Calculated properties

Formula	Space group	System	Functional	Result	experiment
AlGaP2O8	Cm	on the lattice of AlGaV2O8	HSE06 hybrid DFT	calculated smallest direct gap 3.838 eV	-
gallium bismuth selenide GaBiSe	P21/m, #11	-	MN12-SX	calculated smallest direct gap 1.024 eV	-
ZnHfN2	P3m1	+1.5% uniaxial strain along [0001]	optB88-vdW	calculated smallest direct gap 2.530 eV	-
Cd2Zn3SSe4	R3m	-4.5% biaxial strain in the (11-20) plane	r2SCAN meta-GGA	calculated smallest direct gap 1.324 eV	-
LuSbI6	C2, #5	+1% (001) biaxial strain	HSE06+D3(BJ)	calculated smallest direct gap 3.115 eV; energy relative to the unstrained cell 0.898 meV/atom; mean in-plane stress, positive in tension 0.362 GPa	-
CuAu-type GaInP2	-	-	DFT (PBEsol)	calculated smallest direct gap 0.894 eV	GaInP2 (alloy, F-43m): band gap 1.9 eV (295 K)
Bi2Pb2STe4	R3m, #160	-	HSE06 hybrid DFT	calculated smallest direct gap 0.556 eV	-
niobium oxide Nb2O5	C2/m, #12	-	HSE06 hybrid DFT	calculated smallest direct gap 4.147 eV	Nb2O5 (orthorhombic T-phase, Pbam): band gap 3.42 eV (powder, UV-vis spectroscopy)
gallium aluminum antimonide GaAlSb2	P2/m, #10	-	HISS	calculated smallest direct gap 0.699 eV	-
intermetallic Li4CaBi2	R-3m, #166	at the lattice parameters of Li4CaSb2	HSE06 hybrid DFT	calculated smallest direct gap 1.736 eV	-
Ga4BAs5	I-4m2, #119	ε_[100] = +1%, uniaxial	r2SCAN meta-GGA	calculated smallest direct gap 0.715 eV	-
SiSSe	C2/m, #12	-3% (001) biaxial strain	DD-r2SCANH	calculated smallest direct gap 4.571 eV	-